Bi2SSeTe (space group R3m, No. 160), -1% biaxial strain parallel to (0001) | PBE+D3(BJ) | cell length a 4.130 Å | cell parameter along the c axis 28.98 Å | ρ_calc 7.641 g/cc | ⟨dNN⟩ 2.940 Å | shortest S–neighbor distance in the first coordination shell 2.956 Å | largest S–ligand distance in the first coordination shell 2.995 Å
lithium thiogallate (space group P3m1, No. 156) | mBJ (remark: doubtful) | direction-averaged hole mass mh (harmonic mean) 1.176 mₑ
zirconium tungsten titanium carbide (ZrW3TiC5) (space group R3m, No. 160), +1.2% biaxial strain parallel to (0001) | DFT-PBEsol (remark: doubtful) | strain energy per atom 4.764 meV atom⁻¹
FeNi7 intermetallic (space group Cmmm, No. 65), uniaxially strained by -2.4% along [001] | DFT-PBEsol | V/N 10.4 Å³ per atom
cesium peroxide (space group P-62m, No. 189) | DFT-PBEsol | ρ_calc 5.092 g/cc | ⟨dNN⟩ 2.187 Å | cell length a 7.699 Å | cell parameter along the c axis 5.675 Å | avg. NN distance at the Cs site (6 neighbors) 3.016 Å [measured: CsO (Immm): density = 4.74 g/cm³ (powder, X-ray density)]
MnFeNi intermetallic (space group Cm, No. 8) | PET-OMat-S (machine-learned potential) | E_form 0.04 eV/atom
calcium zinc telluride (CaZnTe2) (space group R-3m, No. 166) | vdW-DF-cx | bulk modulus 51 GPa
Al3B3N5As (space group P3m1, No. 156) | TPSS | density of electronic states g(E) within roughly 0.4 eV on either side of the Fermi level 0.161 states/eV per atom
lead vanadium oxide (Pb3VO5) (space group I4/mcm, No. 140) | DFT-PBEsol | V/N 15.9 Å³ per atom
Zn3SSeTe (space group P3m1, No. 156), +0.75% biaxial strain parallel to (0001) | PET-OMat-S (machine-learned potential) | strain energy per atom 0.875 meV atom⁻¹ | direction-averaged in-plane stress σip (positive for tension) 0.766 GPa
MgSn2O3 (space group P21/m), +2.4% uniaxial strain along [010], other dimensions held | r²SCAN+rVV10 | calculated smallest valence-to-conduction band gap at the same k-point 1.625 eV
yttrium disilicide (space group P6/mmm, No. 191) | DFT (LDA) | density of electronic states g(E) within roughly 0.2 eV on either side of the Fermi level 0.603 states/eV per atom
tetragonal hafnium oxide, applied [001]–[100] shear of +3% | DFT-PBEsol | strain energy per atom 0.884 meV atom⁻¹ | shear component of the stress tensor 0.866 GPa
AlBNAs (space group P-6m2, No. 187) | vdW-DF-C09 | V/N 15.1 Å³ per atom
W2MoO9 (space group Cmmm), -0.8% biaxial strain in the (100) plane | DFT-PBE (remark: doubtful: the gap is so narrow that the bands may be inverted) | effective mass of electrons 0.23 mₑ
alpha-tungsten | DFT (r2SCAN) | V/N 15.7 Å³ per atom [measured: volume = 15.85 Å³/atom (298 K, diffraction)]